## AsClSr2 (space group R-3m, rhombohedral), (0001) in-plane biaxial strain of +3%, no out-of-plane cell relaxation
HSE06 results
theoretical energy gap: 2.02 eV

## VZrCN (space group P4/nmm)
vdW-DF-C09 results
remark: doubtful: it includes the strain energy of another functional's geometry
ΔEf: -1.31 eV per atom

## As2BiLa3 (space group Immm, orthorhombic)
MS1 results
V/N: 31.7 Å³/atom

## MgZn3O4 (space group P-43m), at 2 GPa
DD-r2SCANH results
theoretical direct band gap: 3.906 eV
measured: MgZn3O4 (alloy, P63mc): band gap = 3.83 eV (film, optical absorption)